DFT results

| crystal | space group | system | theory | atomic volume [Å³/atom] | measured |
|---|---|---|---|---|---|
| Mg-Pd-Al compound Mg$_{2}$Pd$_{2}$Al | Immm | - | PET-OMat-S (machine-learned potential) | 18 | - |
| V$_{2}$CGe | R$\bar{3}$m | - | r2SCAN+SOC | 12 | - |
| Al2SiSe | I-42d | - | PET-OMat-S (machine-learned potential) | 24 | - |
| La-Au compound LaAu | Cmcm | - | r2SCAN | 28 | - |
| K2AuCuSe2 | C2/m | - | SevenNet-0 (machine-learned potential) | 33 | - |
| wurtzite gallium nitride | P6$_{3}$mc | +1% biaxial strain in the (11-20) plane | GFN1-xTB (tight binding) | 13 | unstrained GaN (P63mc): volume = 11.52 Å³/atom (diffraction) |
| CuHg2InTe4 | Cm | - | HISS | 32 | - |
| CaCdZn2S4 | Amm2 | - | r2SCAN | 24 | - |
| magnesium mercury selenide MgHg$_{2}$Se$_{3}$ | P6$_{3}$mc | - | rSCAN | 29 | - |
| MgCd2Te3 | P3m1 | - | PBEsol | 34 | - |
| orpiment (As2S3) | P21/c | - | r2SCAN+D3(BJ)-ATM | 24 | volume = 23.38 Å³/atom (diffraction) |
| W-Ru-Pt compound WRu$_{2}$Pt | P4/mmm | - | PBEsol | 14 | - |